Simulation summary

According to MS0, Cr3AlN2 (P63/mmc) has a density of states within about 0.4 eV of the Fermi level of 0.357 states/eV per atom, a spin polarisation near the Fermi level of -10.64 % and a largest spin moment on one atom of 2.588 μB.
According to LDA, C2Cl6Br5SeTa (Cmc21) has a computed band gap of 1.69 eV.
At the HSE06 level, Ge3 O8 Pb2 (C2/m, No. 12) shows a computed smallest direct gap of 4.578 eV.
At the PET-OMat-S (machine-learned potential) level, Au2 Ga2 Ni3 (R-3m, No. 166) (remark: without LO-TO splitting) shows a highest zone-center phonon of 248 cm⁻¹.
At the PBEsol level, Mg2 Sn1 Y3 (P-3m1, No. 164) shows a volume of 25.8 Å³ per atom.
According to r²SCAN, Ni1 Ru3 W2 (Cm, No. 8) (+2.4% biaxial strain in (100), no Poisson relaxation) has a mean distance to the nearest neighbour of 2.642 Å, a shortest distance from Ni to its first shell of neighbours of 2.647 Å and a longest distance from Ni to its first shell of neighbours of 2.821 Å.
At the r²SCAN level, In2O3 (C2/m) (at 15 GPa) shows a hole mass (harmonic mean over directions) of 1.188 m_e.
According to HSEsol, Mg4IrPtAl2 (P-6m2) (+2% biaxial strain in the (0001) plane) has a computed band gap of 0.00 eV.
According to PBEsol, W3Mo3Ni2 (P4mm) (+3% shear strain between [001] and [110]) has a density of states within about 0.2 eV of the Fermi level of 0.809 states/eV per atom, an energy relative to the unstrained cell of 6.200 meV/atom and a shear stress of 4.625 GPa.
According to rVV10, Hf1 Nb1 Se4 (P-3m1, No. 164) has a volume of 24.2 Å³ per atom.
At the PET-OMat-S (machine-learned potential) level, Al5 Mn2 Sc1 (I4/mmm, No. 139) (ε_biax = +0.8% in the (001) plane) shows a volume of 15.4 Å³ per atom.
At the r2SCAN+D3(BJ) level, O (P41212, No. 92) (under an applied pressure of 2 GPa) shows a largest spin moment on one atom of 0.835 μB.
According to r2SCAN0, Sn2Ge2SeTe3 (Pm) has a computed band gap of 1.48 eV.
According to HSE06+D3(BJ), As1 Bi1 S3 Sb2 Te3 (Pm, No. 6) has a reflectance at 589 nm of 54.72 %, a refractive index at 589 nm of 5.454, an extinction coefficient at 589 nm of 2.555, a refractive index at 193 nm of 1.002 and an extinction coefficient at 193 nm of 1.735.
According to r²SCAN, Mn1 Mo1 O4 (P4/nbm, No. 125) (at the lattice parameters of CaMoO4) has a largest spin moment on one atom of 4.613 μB and a median energy of the optical transitions of 6.501 eV.
At the PBEsol level, Mo2 Nb1 W5 (P4/mmm, No. 123) shows a bulk modulus of 296 GPa.
According to BLYP, Ba3 Fe2 O9 Sn1 (P-3m1, No. 164) (remark: doubtful: it includes the strain energy of another functional's geometry) has a formation energy of -2.06 eV per atom.
According to evGW@r2SCAN, Ti3PtS8 (R-3m) (+4.5% biaxial strain in the (0001) plane, other dimensions held) has a computed band gap of 1.63 eV.
At the HSE06 level, Ti4TaC5 (I4/m) shows a lowest optical phonon at the zone centre (negative if imaginary) of 215.5 cm⁻¹.
At the SevenNet-0 (machine-learned potential) level, Pd1 Ta6 W1 (I4/mmm, No. 139) shows a bulk modulus of 218 GPa.
At the PBEsol level, Ga5 N2 P1 Sb2 (R3m, No. 160) (under an applied pressure of 10 GPa) shows a density of states within about 0.2 eV of the Fermi level of 0.272 states/eV per atom.
According to rigid-ion Morse (force field), ordered Ba0.5Ca0.5TiO3 (Pmm2, No. 25) (remark: doubtful) has a lowest optical phonon at the zone centre (negative if imaginary) of 88.13 cm⁻¹.
At the RPA@r2SCAN level, Rh2In3 (P-3m1) shows a formation energy of -0.42 eV per atom.
According to r²SCAN, Li3Hg2In3Se8 (P-4) has a volume of 27.1 Å³ per atom.
According to r²SCAN, As1 O1 Si1 V1 (Pmma, No. 51) has a magnetic moment of 0.51 μB per atom.
At the r²SCAN level, C5 Mo3 V1 W1 (Amm2, No. 38) (uniaxial [001] strain of +2%) shows a density of states within about 0.2 eV of the Fermi level of 0.363 states/eV per atom, an energy relative to the unstrained cell of 6.209 meV/atom and a uniaxial stress, positive in tension of 10.05 GPa.
According to rigid-ion Morse (force field), Zn2SiO4 (I-42d) (at 2.5 GPa) has a volume of 11.1 Å³ per atom. As measured, Zn2SiO4 (R-3) at ambient pressure has a volume of 12.52 Å³/atom (diffraction).
At the r²SCAN level, ordered Ti0.5Zr0.5O2 (C2/m, No. 12) shows a volume of 13.4 Å³ per atom.
At the PET-OMat-S+D3(BJ) (machine-learned potential) level, C6H3Cl2NO2 (P21/m, No. 11) shows a lowest optical phonon at the zone centre (negative if imaginary) of 27.64 cm⁻¹.
At the r²SCAN level, Sc2ZrPd (P4/mmm) (-0.5% biaxial strain in the (001) plane) shows a strain normal to the (001) plane of 0.622 %.
At the PET-OMAD-S+D3(BJ) (machine-learned potential) level, Br4 S1 W1 (P-1, No. 2) (under an applied pressure of 0.5 GPa) shows a volume of 25.1 Å³ per atom. Experiment gives Br4 S1 W1 (P21/c) at ambient pressure a volume of 29.21 Å³/atom (diffraction).
At the HISS level, Ag2 Al1 Ca3 (P4/mmm, No. 123) (remark: without LO-TO splitting) shows a highest zone-center phonon of 215 cm⁻¹.